DFT results

| Crystal | Space group | Case | Method | Remark | Result | measured |
|---|---|---|---|---|---|---|
| wurtz-stannite Ag2CdGeS4 | - | vanadium substituting for Ag, 1 in 8 | HSE06 hybrid DFT | doubtful: the moment doesn't fit the electron count, so bands are partly filled on this k-mesh | calculated largest energy gap near the Fermi level 0.501 eV; calculated energy gap between occupied and unoccupied states 0.000 eV; total spin moment per cell 3.75 μB; maximum atom-resolved spin moment 2.670 μB | undoped Ag2CdGeS4 (Pna21): band gap 2.32 eV (UV/vis/NIR diffuse reflectance) |
| LaCo2P2 | P4/nmm | (100) slab, 6.0 Å film | r2SCAN+rVV10 | doubtful | density of states N(E) averaged over approximately EF ± 0.2 eV 0.496 states/eV per atom; spin polarisation near the Fermi level -28.85 %; maximum atom-resolved spin moment 1.565 μB | - |
| Ca3Cu7Zn2 | R-3m | - | MACE-MPA-0 (machine-learned potential) | - | ΔHf -0.16 eV/atom | - |
| AgAuIn2Sn2 | P-4m2 | - | DFT (PBEsol) | - | calculated E_gap 0.00 eV | - |
| HfTiAsP | P-3m1 | - | r2SCAN meta-GGA | - | density of states N(E) averaged over approximately EF ± 0.2 eV 0.299 states/eV per atom; G_Hill 86.94 GPa; isotropic Young's modulus in the Voigt–Reuss–Hill (VRH) scheme 215.7 GPa; elastic stiffness constant C11 218.5 GPa; elastic stiffness constant C12 87.93 GPa; elastic stiffness constant C13 96.99 GPa | - |
| yttrium bromide | R-3 | 2D form, 4 layers | rVV10 | - | CBM depth below vacuum 3.72 eV | - |
| TiRhCu4 | F-43m | Sc substituting for Ti, 1 in 4 | AM05 | - | density of states N(E) averaged over approximately EF ± 0.4 eV 0.656 states/eV per atom | - |
| cadmium sulfide | R3m | (11-20) slab, 8.2 Å film | r2SCAN meta-GGA | - | CBM depth below vacuum 4.12 eV | CdS (P63mc): electron affinity 4.5 eV (approximate value) |
| Co4NiAl3 | Cmmm | - | r2SCAN meta-GGA | - | density of states N(E) averaged over approximately EF ± 0.4 eV 0.495 states/eV per atom; spin polarisation near the Fermi level -1.23 %; maximum atom-resolved spin moment 0.793 μB | - |
| LaFeCoB2 | I-4m2 | neutral Fe-on-Co antisite, 25-atom cell | r2SCAN meta-GGA | - | density of states N(E) averaged over approximately EF ± 0.4 eV 0.660 states/eV per atom | - |
| W2TiVO8 | Imm2 | neutral O interstitial, 36-atom cell | N12 | - | density of states N(E) averaged over approximately EF ± 0.4 eV 0.459 states/eV per atom; spin polarisation near the Fermi level 14.13 %; total spin moment per cell 4.966 μB; maximum atom-resolved spin moment 1.644 μB | - |
| WMoS3Te | Cm | 2D form, 2 layers | HSE06@PBE | doubtful | CBM depth below vacuum 5.07 eV | - |
| CdHgV2O6 | P1 | - | r2SCAN+D3(BJ) | - | Debye temperature from elastic wave velocities 226.3 K | - |
| BaNi4Ga6 | P-6m2 | neutral H interstitial defect, 33-atom cell, from the pure elements | TM | doubtful: it includes the strain energy of another functional's geometry | formation energy E_f 0.04 eV | - |
| Pt2NiCuAl6 | P3m1 | neutral Al vacancy (next to 3 Cu and 3 Pt), 30-atom cell | vdW-DF-cx | - | density of states N(E) averaged over approximately EF ± 0.4 eV 0.247 states/eV per atom | - |
| Sc4PdAu2Ga | R-3m | Zn substituting for Ga, 1 in 4 | r2SCAN meta-GGA | - | substitutional energy 0.42 eV | - |
| HfTaN2 | P-3m1 | Sn substituting for Hf, 1 in 9 | HSE06 hybrid DFT | - | substitutional energy 4.12 eV | - |
| NiCu15 | P-6m2 | - | optB88-vdW | - | density of states N(E) averaged over approximately EF ± 0.4 eV 0.351 states/eV per atom | - |
| Ti2Sn3SSe9 | P1 | neutral Se vacancy (site 7 of 9), 30-atom cell | rVV10 | - | mean radial shift ⟨Δr⟩ of the defect's first neighbours (negative if inward) 0.314 Å; maximum change in position of a host atom 0.354 Å | - |
| Ba2Ag4Zn3Ga | C222 | Pt substituting for Ag (site 1 of 3), 1 in 12 | PET-OMAD-S (machine-learned potential) | doubtful | substitutional energy -0.85 eV | - |
| hexagonal magnesium boron nitride | - | Cr substituting for Mg (4-fold site), 1 in 18 | r2SCAN+rVV10 | - | total spin moment per cell 4 μB; maximum atom-resolved spin moment 3.041 μB | - |
| lithium hydroxide | P4/nmm | neutral O vacancy defect, 24-atom cell | r2SCAN+D3(BJ) | - | calculated largest energy gap near the Fermi level 4.862 eV; calculated energy gap between occupied and unoccupied states 4.862 eV | - |
| D022 vanadium trialuminide | I4/mmm | Mn substituting for Al (site 2 of 2), 1 in 27 | r2SCAN+rVV10 | - | density of states N(E) averaged over approximately EF ± 0.4 eV 0.307 states/eV per atom; spin polarisation near the Fermi level 14.78 %; total spin moment per cell 3.866 μB; maximum atom-resolved spin moment 3.603 μB | - |
| chalcopyrite AgInS2 | I-42d | O substituting for S, 1 in 16 | HSE06 hybrid DFT | - | calculated largest energy gap near the Fermi level 1.415 eV; calculated energy gap between occupied and unoccupied states 1.415 eV | undoped AgInS2 (I-42d): band gap 1.86 eV (300 K, polarized electroreflectance) |
| Sc4Al3N7 | C2/m | Ge substituting for Al (site 1 of 2), 1 in 9 | HSE06 hybrid DFT | - | calculated largest energy gap near the Fermi level 1.729 eV; calculated energy gap between occupied and unoccupied states 0.000 eV | - |
| K2Se5 | C2/m | - | TM | - | calculated E_gap 0.98 eV | - |
| RuRh3Co2Al6 | P4/mmm | neutral Rh vacancy defect (next to 8 Al, 2 Co and 4 Rh), 48-atom cell, from the pure elements | r2SCAN+rVV10 | doubtful: it includes the strain energy of another functional's geometry | formation energy E_f 2.69 eV | - |
| clinopyroxene magnesium metagermanate | C2/c | B substituting for Ge, 1 in 8 | optB86b-vdW | doubtful | calculated largest energy gap near the Fermi level 2.720 eV | undoped MgGeO3 (Pbca): optical gap 5.68 eV (polycrystal, 295 K, diffuse reflectance) |
| In3AlN4 | Pm | neutral In vacancy defect (site 6 of 6), 32-atom cell, from the pure elements | DFT (PBEsol) | - | formation energy E_f 6.32 eV | - |
| LaCo2AsN | Cmcm | (100) surface, 3.7 Å film | HSEsol | - | magnetic moment 0.87 Bohr magnetons per atom | - |
| TiV2 | I4/mmm | (110) slab, 10.7 Å film | HSE06 hybrid DFT | - | calculated E_gap 0.00 eV | - |
| Sc3IrGa5 | P-62m | (10-10) slab, 11.4 Å film | HISS | - | density of states N(E) averaged over approximately EF ± 0.2 eV 0.294 states/eV per atom | - |